Calculations on orthorhombic Zr4CAs in Cmc21 with DFT (r2SCAN) yield an incompressibility of 127 GPa. With DFT (r2SCAN), we obtain for tetragonal tantalum tungsten chromium carbide (Ta5WCrC5) in I4mm an incompressibility of 321 GPa. With DFT (r2SCAN), we obtain for rhombohedral Co-Ni-Ga compound Co2Ni2Ga3 in R3 an incompressibility of 177 GPa. Calculations on hexagonal Cu-Ga compound CuGa in P-6m2 with DFT-PBEsol yield an incompressibility of 116 GPa. With DFT (r2SCAN), we obtain for trigonal zirconium tantalum carbide (Zr2TaC3) in P-3m1 an incompressibility of 265 GPa. With r2SCAN+rVV10, we obtain for InGaI4 in Pnna an incompressibility of 13 GPa. Calculations on LiTiO(AsO4) in Pnma with DFT (r2SCAN) yield an incompressibility of 101 GPa. Calculations on cubic rubidium lithium silicide (Rb7LiSi8) in Pa-3 with DFT (r2SCAN) yield an incompressibility of 17 GPa. Calculations on orthorhombic platinum tin oxide (PtSnO4) in Pnma with r2SCAN+rVV10 yield an incompressibility of 148 GPa. With DFT (r2SCAN), we obtain for tetragonal titanium osmium aluminum antimonide (Ti2Os4AlSb) in P4/mmm an incompressibility of 264 GPa. In experiments on CoV2O4 (cubic normal spinel, paramagnetic, Fd-3m), the bulk modulus is 178.5 GPa (powder, 295 K, synchrotron XRD in diamond anvil cell). With r2SCAN+U, we obtain for tetragonal spinel CoV2O4 an incompressibility of 187 GPa. With DFT (r2SCAN), we obtain for LaNb3O6 in P6322 an incompressibility of 164 GPa. With r2SCAN+rVV10, we obtain for hexagonal barium calcium telluride (BaCaTe2) in P63/mmc an incompressibility of 36 GPa. With DFT (r2SCAN), we obtain for tetragonal titanium copper germanide (TiCuGe) in P4/nmm an incompressibility of 147 GPa. Calculations on Rh4Pd2Be5 in I4mm with DFT (r2SCAN) yield an incompressibility of 212 GPa. Calculations on trigonal yttrium copper magnesium sulfide (YCuMg3S5) in P3m1 with DFT (r2SCAN) yield an incompressibility of 74 GPa. Experimentally, CsCl (Pm-3m) has a bulk modulus of 18.2 GPa (isothermal, zero pressure). Calculations on alpha-cesium chloride with r2SCAN+rVV10 yield an incompressibility of 21 GPa. With DFT-PBEsol, we obtain for hexagonal cesium scandium telluride (CsSc16Te20) in P-6m2 an incompressibility of 22 GPa. With DFT (r2SCAN), we obtain for KCuBeTiSe3S in Ama2 an incompressibility of 25 GPa. Calculations on monoclinic Ba2B2O5 (barium pyroborate) in P21/c with DFT (r2SCAN) yield an incompressibility of 66 GPa. With DFT (r2SCAN), we obtain for tetragonal Pd-Au-In compound Pd2AuIn in P4/mmm an incompressibility of 154 GPa. Calculations on tetragonal La2Hf2O5S2 in I4/mmm with DFT (r2SCAN) yield an incompressibility of 131 GPa. With r2SCAN+rVV10, we obtain for cubic Ca-Ir compound Ca2Ir in Fd-3m an incompressibility of 23 GPa. With r2SCAN+rVV10, we obtain for La3SiTe2 in C2/c an incompressibility of 59 GPa.